Simulation summary

ScMo2O6 [P42/mnm], (110) surface by r2SCAN meta-GGA => work function 4.6 eV
Pd4Fe [I4/m], (1 2 1) facet by r2SCAN meta-GGA => work function 4.9 eV
NbZr3C4 [R-3m], (01-18) facet by r2SCAN meta-GGA => work function 3.7 eV
Zr2Co2Zn [P4/mbm], (100) surface by r2SCAN meta-GGA => work function 4.1 eV
monoclinic Cr5Te8 [C2/m], (2 0 -1) facet by r2SCAN meta-GGA => work function 4.9 eV
kagome SnFe [P6/mmm], (30-31) facet by r2SCAN meta-GGA => work function 4.3 eV; vs measured: SnFe (hexagonal kagome (alternating Fe3Sn and Sn2 layers), P6/mmm): work function = 4.1 eV (film, (0001) face, secondary electron cut-off photoemission)
ZnZr2C [P63/mmc], (10-10) facet by r2SCAN meta-GGA => work function 3.2 eV
AlCo2Si [Fm-3m], (3 3 1) facet by r2SCAN meta-GGA => work function 4.6 eV